| formula | symmetry | system | observed | functional | result |
|---|---|---|---|---|---|
| Nb<sub>2</sub>CAs MAX phase | P6<sub>3</sub>/mmc | - | a = 3.31, c = 11.9 Å (MAX phase) | LDA | lattice constant a 3.282 Å; lattice constant c 11.828 Å |
| LiBa4Ga5Se12 | P-421c | on the r2SCAN+rVV10 structure | - | HSE06 | computed least direct gap 2.93 eV |
| orthorhombic chromium(III) oxychloride (CrOCl) | Pmmn | cell and atomic positions from r²SCAN+U+rVV10 | band gap = 2.8 eV | HSE06 | computed band gap 3.29 eV |
| AlB2-type ZrB2 | P6/mmm | - | a = 3.167, c = 3.531 Å (AlB2-type hexagonal (C32), ceramic, X-ray diffraction) | PBE | lattice constant a 3.171 Å; lattice constant c 3.543 Å |
| Nb5Ga3 | I4/mcm | - | volume = 16.78 Å³/atom (diffraction) | vdW-DF3-opt2 | volume 16.7 Å³/atom |
| stannite copper cadmium tin selenide | I-42m | - | a = 5.829, c = 11.404 Å (stannite, ceramic, 300 K, powder XRD) | PBE0 | lattice constant a 5.874 Å; lattice constant c 11.490 Å |
| Pb5S2I6 | C2/m | on the r2SCAN+rVV10 structure | band gap = 1.73 eV (diffuse reflectance) | G0W0@PBE | computed least direct gap 2.56 eV |
| monoclinic Bi<sub>2</sub>CdS<sub>4</sub> | C2/m | - | - | PBEsol | volume 23.9 Å³/atom |
| AuCd-type MoPt | - | - | - | MS2 | volume 14.9 Å³/atom |
| zinc-blende beryllium selenide | - | at the r2SCAN geometry | band gap = 4.2 eV | G0W0@r2SCAN, plus r2SCAN's shift by spin-orbit coupling | computed band gap 4.14 eV |
| orthorhombic gadolinium manganite (GdMnO<sub>3</sub>) | Pnma | - | optical gap = 1.2 eV (roughly, taken as an indirect gap, at an unstated temperature, from a Tauc plot of absorption, on a sol-gel sample) | optB86b-vdW | computed band gap 0.00 eV |
| triclinic FeGe(OH)<sub>6</sub> | P1 | - | - | LDA | energy of formation -1.40 eV/atom |
| orthorhombic CsHoZnTe<sub>3</sub> | Cmcm | - | volume = 35.31 Å³/atom (153 K, diffraction) | MS2 | volume 35.9 Å³/atom |
| Aurivillius-phase strontium bismuth niobate | Cmc2<sub>1</sub> | - | a = 25, b = 5.506, c = 5.506 Å (diffraction, on the paper's own axes) | PBEsol | lattice constant a 24.862 Å; lattice constant b 5.544 Å; lattice constant c 5.555 Å |
| mohite (dicopper tin trisulfide) | - | - | volume = 20.11 Å³/atom (diffraction) | r2SCAN | volume 20.0 Å³/atom |
| orthorhombic LaNi<sub>12</sub>B<sub>6</sub> | Cmc2<sub>1</sub> | - | - | rVV10 | spin moment of Ni 0.00 μB |